Calculated properties

Formula & Space group & Case & Functional & Remark & Result & observed \\
\hline
HoPtSb & F-43m & - & r²SCAN-L & - & D(E) averaged from about 0.4 eV below to about 0.4 eV above E$_F$ 1.683 states/eV per atom; spin polarization P close to the Fermi level -74.98 %; maximum site-projected spin moment 3.523 μB & - \\
Mg$_6$YTi & No. 123 & neutral missing Ti atom (VTi), simulation box of 32 atoms & PBEsol+DMFT & - & largest screened d-shell local moment in the paramagnetic phase 2.249 μB; maximum short-time (τ = 0) d-shell moment 2.642 μB & - \\
TaMnB4 & P6/mmm & Cu substituting for Mn, 1 in 8 & SOGGA & - & D(E) averaged from about 0.4 eV below to about 0.4 eV above E$_F$ 0.283 states/eV per atom; spin polarization P close to the Fermi level -5.46 %; total magnetic moment per cell 3.545 μB; maximum site-projected spin moment 2.061 μB & - \\
TiWCo4Ru2Al4 & Pmm2 & - & PET-OMat-S (machine-learned potential) & - & ΔE$_f$ -0.5 eV atom⁻¹ & - \\
Mo2CrPtN & P4/mmm & neutral Mo vacancy, 30-atom cell, from the pure elements & r²SCAN+rVV10 & doubtful: it includes the strain energy of another functional's geometry & ΔE$_f$ 1.1 eV & - \\
BaGa$_2$Al$_4$ & No. 65 & (110) slab, film 8.6 angstroms in thickness & DFT (LDA) & doubtful & D(E) averaged from about 0.2 eV below to about 0.2 eV above E$_F$ 0.395 states/eV per atom & - \\
Ir$_2$CoGe$_4$ & No. 12 & (001) slab, film 11.1 angstroms in thickness & SevenNet-l3i5 (machine-learned potential) & - & surface energy γ 1.0 J/m^2 & - \\
D019 MoCo$_3$ & - & Pb substitutional on Co (PbCo), 1 out of 18 & DFT-PBEsol & - & D(E) averaged from about 0.4 eV below to about 0.4 eV above E$_F$ 1.028 states/eV per atom; total magnetic moment per cell 0.000 μB; maximum site-projected spin moment 0.000 μB & - \\
Y$_6$PdBi$_2$ & No. 157 & neutral Bi self-interstitial (Bi$_{\mathrm{i}}$), 27-atom cell, chemical potentials of the pure elements & r²SCAN+rVV10+SOC & doubtful: it includes the strain energy of another functional's geometry & ΔE$_f$ -0.3 eV & - \\
ordered WS$_{1.5}$Te$_{0.5}$ & No. 8 & - & r²SCAN+D3(BJ) & - & computed direct band gap 1.523 eV & - \\
Cu2PS4 & I-42m & - & DFT-PBEsol & - & D(E) averaged from about 0.2 eV below to about 0.2 eV above E$_F$ 0.858 states/eV per atom; Hill shear modulus 16.41 GPa; isotropic Young's modulus in the Voigt–Reuss–Hill (VRH) scheme 44.10 GPa; elastic stiffness c11 55.95 GPa; elastic stiffness c12 33.42 GPa; elastic stiffness c13 49.43 GPa & - \\
luzonite Cu$_3$AsS$_4$ & - & Pt substitutional on Cu (PtCu) (site 1 of 2), 1 out of 12 & DFT-r2SCAN & - & lattice parameter a 5.295 Å; lattice constant c 10.47 Å; average distance from the impurity site to the 4 nearest atoms 2.321 Å; volumetric strain based on volume per atom 1.208 % & - \\
Ag$_3$Sb & No. 194 & - & r²SCAN-L & - & ΔE$_f$ 0.1 eV atom⁻¹ & Ag3Sb (phase not stated): formation enthalpy = -23 kJ/mol (298 K) \\
rock-salt NdN & - & (110) slab, film 3.5 angstroms in thickness & PBEsol+SOC & - & D(E) averaged from about 0.2 eV below to about 0.2 eV above E$_F$ 2.162 states/eV per atom; maximum site-projected spin moment 2.786 μB; maximum on-site orbital magnetic moment (absolute value) 1.968 μB & - \\
Mg$_4$SnSb & No. 123 & neutral C at an interstitial site (C$_{\mathrm{i}}$), simulation box of 48 atoms & DFT-HSE06 & - & D(E) averaged from about 0.4 eV below to about 0.4 eV above E$_F$ 0.310 states/eV per atom & - \\
Ni$_2$Cu$_3$Al$_5$ & No. 8 & - & DFT-r2SCAN & - & ΔE$_f$ -0.4 eV atom⁻¹ & - \\
Ta$_2$W$_3$S$_{10}$ & No. 1 & - & optB86b-vdW & - & D(E) averaged from about 0.4 eV below to about 0.4 eV above E$_F$ 0.335 states/eV per atom & - \\
Pd$_5$InGe & No. 123 & neutral Pd-on-In antisite (PdIn), 28-atom cell, chemical potentials of the pure elements & DFT-r2SCAN & - & ΔE$_f$ 2.1 eV & - \\
CuI & - & neutral I-on-Cu antisite (ICu) in a sheet, simulation box of 36 atoms & DFT-r2SCAN & doubtful: the moment doesn't fit the electron count, so bands are partly filled on this k-mesh & total magnetic moment per cell 1.006 μB; maximum site-projected spin moment 0.552 μB & - \\
In3GaP4 & Pm & Hg substituting for Ga, 1 in 4 & DFT-PBEsol & - & computed largest E$_g$ near the Fermi energy 0.638 eV; computed gap between the highest occupied and lowest unoccupied levels 0.000 eV & In0.75Ga0.25P (P63mc): band gap = 1.6 eV (nanostructure, 10 K, photoluminescence assigned to band-to-band emission) \\
IrCo & No. 62 & (100) slab, film 9.1 angstroms in thickness & DFT-r2SCAN & - & work function φ 5.0 eV & - \\
Co$_2$B$_2$O$_5$ & No. 2 & Al substitutional on Co (AlCo) (site 2 of 2), 1 out of 8 & DFT-r2SCAN & doubtful: the cell isn't fully relaxed & total magnetic moment per cell 20 μB; maximum site-projected spin moment 2.628 μB & - \\
Ir$_3$Zn$_2$ & No. 166 & - & DFT (LDA) & - & D(E) averaged from about 0.4 eV below to about 0.4 eV above E$_F$ 0.708 states/eV per atom & - \\
Ti$_4$ZnGa$_{11}$ & No. 99 & Hf substitutional on Ti (HfTi) (site 2 of 4), dopant: Hf, 25% & DFT-PBEsol & - & D(E) averaged from about 0.4 eV below to about 0.4 eV above E$_F$ 0.294 states/eV per atom & - \\